Formula, Symmetry, System, Method, Remark, Result, experimental value
monoclinic Zn5MgO6, Cm, -, DFT (r2SCAN), -, theoretical widest DOS gap near the Fermi level EF 1.615 eV; theoretical HOMO-LUMO energy gap ΔEHL 1.615 eV, -
zinc telluride, -, "neutral vacant tellurium site (Va_Te), 32-atom cell", DFT (PBE), -, theoretical widest DOS gap near the Fermi level EF 1.388 eV; theoretical HOMO-LUMO energy gap ΔEHL 1.388 eV, undoped ZnTe (F-43m): band gap 2.26 eV
cubic strontium titanium oxide, Pm-3m, "neutral vacant oxygen site (Va_O), 40-atom cell", DFT (PBE), doubtful, theoretical widest DOS gap near the Fermi level EF 1.992 eV, undoped SrTiO3 (Pm-3m): band gap 3.2 eV (bulk)
orthorhombic Na4Cl3Br, Immm, "selenium dopant on a chlorine site (Se_Cl) (site 1 of 2), under -0.75% of biaxial strain in the (100) plane, 8.33% Se", hybrid DFT (HSE06), -, theoretical widest DOS gap near the Fermi level EF 3.000 eV; theoretical HOMO-LUMO energy gap ΔEHL 1.263 eV; net spin magnetisation per cell 1 μB; largest single-site spin moment (m_max) 0.509 μB, -
hexagonal H4PF, P6_3mc, "sulfur dopant on a fluorine site (S_F), 1 in 6", DFT (LDA), -, theoretical widest DOS gap near the Fermi level EF 5.854 eV; theoretical HOMO-LUMO energy gap ΔEHL 0.000 eV, -
rhombohedral Li4NI, R-3m, "nickel dopant on a lithium site (Ni_Li) (4-fold site), 25% Ni", DFT (PBE), -, theoretical widest DOS gap near the Fermi level EF 0.811 eV; theoretical HOMO-LUMO energy gap ΔEHL 0.000 eV, -
ferroelectric lithium metatantalate, R3c, "neutral vacant tantalum site (Va_Ta), 40-atom cell", revPBE, -, theoretical widest DOS gap near the Fermi level EF 2.259 eV; theoretical HOMO-LUMO energy gap ΔEHL 0.000 eV, undoped LiTaO3 (R3c): band gap 4.71 eV (UV absorption edge)
α-trisilicon tetranitride, -, "sulfur dopant on a nitrogen site (S_N) (site 3 of 4), 1 in 16", HSE06@PBE, -, theoretical widest DOS gap near the Fermi level EF 2.815 eV; theoretical HOMO-LUMO energy gap ΔEHL 1.454 eV; net spin magnetisation per cell 1 μB; largest single-site spin moment (m_max) 0.188 μB, "undoped Si3N4 (P31c): optical gap 5.6 eV (powder, diffuse reflectance edge)"
monoclinic Ga2Sc6CN7, Cm, close pair, hybrid DFT (HSE06), "doubtful: the cells may differ in a second way, such as a distortion that only some of them made, so their differences needn't come from the stated change", theoretical widest DOS gap near the Fermi level EF 1.058 eV; theoretical HOMO-LUMO energy gap ΔEHL 1.058 eV, -
GeSiO4, Cmmm, "neutral O interstitial, 24-atom cell", HSE06@PBE, -, theoretical widest DOS gap near the Fermi level EF 4.625 eV; theoretical HOMO-LUMO energy gap ΔEHL 4.625 eV, -
rhombohedral HgBaO2, R-3m, "neutral mercury-on-barium antisite defect (Hg_Ba), 28-atom cell", HSE06@PBE, -, theoretical widest DOS gap near the Fermi level EF 3.194 eV; theoretical HOMO-LUMO energy gap ΔEHL 3.194 eV, -
monoclinic Sn4Ge4Se7Te, Pm, "neutral vacant selenium site (Va_Se) (site 7 of 7), 32-atom cell", HSE06@PBE, -, theoretical widest DOS gap near the Fermi level EF 1.095 eV; theoretical HOMO-LUMO energy gap ΔEHL 1.095 eV, -